{"formula": "BeCN2", "sg": "No. 42", "xc": "r2SCAN", "remark": "without LO-TO splitting", "highest phonon wavenumber at q = 0 (without LO–TO splitting) [1/cm]": 2277}
{"formula": "B2O3", "sg": "No. 145", "xc": "PBEsol", "remark": "without LO-TO splitting", "highest phonon wavenumber at q = 0 (without LO–TO splitting) [1/cm]": 1262}
{"formula": "ScAlCO", "sg": "P63mc", "xc": "r2SCAN", "remark": "without LO-TO splitting", "highest phonon wavenumber at q = 0 (without LO–TO splitting) [1/cm]": 827}
{"formula": "Zn2(TeO3)Br2", "sg": "No. 56", "xc": "r2SCAN+rVV10", "remark": "without LO-TO splitting", "highest phonon wavenumber at q = 0 (without LO–TO splitting) [1/cm]": 788}
{"formula": "CuAl11O17", "sg": "No. 194", "xc": "r2SCAN", "remark": "without LO-TO splitting", "highest phonon wavenumber at q = 0 (without LO–TO splitting) [1/cm]": 1231}
{"formula": "Cs2Mg2W3O12", "sg": "P213", "xc": "r2SCAN", "remark": "without LO-TO splitting", "highest phonon wavenumber at q = 0 (without LO–TO splitting) [1/cm]": 988}
{"formula": "ThNF", "sg": "No. 166", "xc": "r2SCAN+D4", "remark": "without LO-TO splitting", "highest phonon wavenumber at q = 0 (without LO–TO splitting) [1/cm]": 562}
{"formula": "SrBrCl", "sg": "No. 129", "xc": "PBEsol", "remark": "without LO-TO splitting", "highest phonon wavenumber at q = 0 (without LO–TO splitting) [1/cm]": 228}
{"formula": "Pb3I2Cl4", "sg": "P-3m1", "xc": "r2SCAN+rVV10", "remark": "without LO-TO splitting", "highest phonon wavenumber at q = 0 (without LO–TO splitting) [1/cm]": 183}
{"formula": "sulvanite Cu3VS4", "sg": "P-43m", "xc": "r2SCAN", "remark": "without LO-TO splitting", "highest phonon wavenumber at q = 0 (without LO–TO splitting) [1/cm]": 452}
{"formula": "RbSb3Se5", "sg": "Pnma", "xc": "r2SCAN+rVV10", "remark": "without LO-TO splitting", "highest phonon wavenumber at q = 0 (without LO–TO splitting) [1/cm]": 211}
{"formula": "trigonal Mg3Sb2", "xc": "r2SCAN", "remark": "without LO-TO splitting", "highest phonon wavenumber at q = 0 (without LO–TO splitting) [1/cm]": 251}
{"formula": "Zn2(NH2)F3", "sg": "No. 7", "xc": "r2SCAN+rVV10", "remark": "without LO-TO splitting", "highest phonon wavenumber at q = 0 (without LO–TO splitting) [1/cm]": 3490}
{"formula": "ThOSe", "sg": "No. 129", "xc": "r2SCAN+rVV10", "remark": "without LO-TO splitting", "highest phonon wavenumber at q = 0 (without LO–TO splitting) [1/cm]": 450}
{"formula": "PbGeBr2Cl2", "sg": "No. 6", "xc": "r2SCAN+rVV10", "remark": "without LO-TO splitting", "highest phonon wavenumber at q = 0 (without LO–TO splitting) [1/cm]": 251}
{"formula": "P2Se2S", "sg": "No. 5", "xc": "r2SCAN+rVV10", "remark": "without LO-TO splitting", "highest phonon wavenumber at q = 0 (without LO–TO splitting) [1/cm]": 483}
{"formula": "RbLaO2", "sg": "No. 166", "xc": "r2SCAN", "remark": "without LO-TO splitting", "highest phonon wavenumber at q = 0 (without LO–TO splitting) [1/cm]": 415}
{"formula": "Ca2MgTeO6", "sg": "No. 148", "xc": "r2SCAN", "remark": "without LO-TO splitting", "highest phonon wavenumber at q = 0 (without LO–TO splitting) [1/cm]": 766}
{"formula": "Ca2P2O7", "sg": "No. 12", "xc": "r2SCAN", "remark": "without LO-TO splitting", "highest phonon wavenumber at q = 0 (without LO–TO splitting) [1/cm]": 1105}
{"formula": "alpha-cristobalite GeO2", "sg": "No. 92", "experiment": "GeO2 (rutile-type, P42/mnm): highest zone-centre phonon = 873 cm⁻¹ (300 K, micro-Raman spectroscopy)", "xc": "r2SCAN", "remark": "without LO-TO splitting", "highest phonon wavenumber at q = 0 (without LO–TO splitting) [1/cm]": 947}
{"formula": "M'-type LuTaO4", "xc": "r2SCAN", "remark": "without LO-TO splitting", "highest phonon wavenumber at q = 0 (without LO–TO splitting) [1/cm]": 821}
{"formula": "ScInF6", "sg": "No. 225", "xc": "r2SCAN", "remark": "without LO-TO splitting", "highest phonon wavenumber at q = 0 (without LO–TO splitting) [1/cm]": 645}
{"formula": "CaSO4", "sg": "No. 23", "experiment": "CaSO4 (Cmcm): highest zone-centre phonon = 1160 cm⁻¹ (Raman)", "xc": "r2SCAN", "remark": "without LO-TO splitting", "highest phonon wavenumber at q = 0 (without LO–TO splitting) [1/cm]": 1191}
{"formula": "BeB2C2", "sg": "No. 26", "xc": "r2SCAN", "remark": "without LO-TO splitting", "highest phonon wavenumber at q = 0 (without LO–TO splitting) [1/cm]": 1242}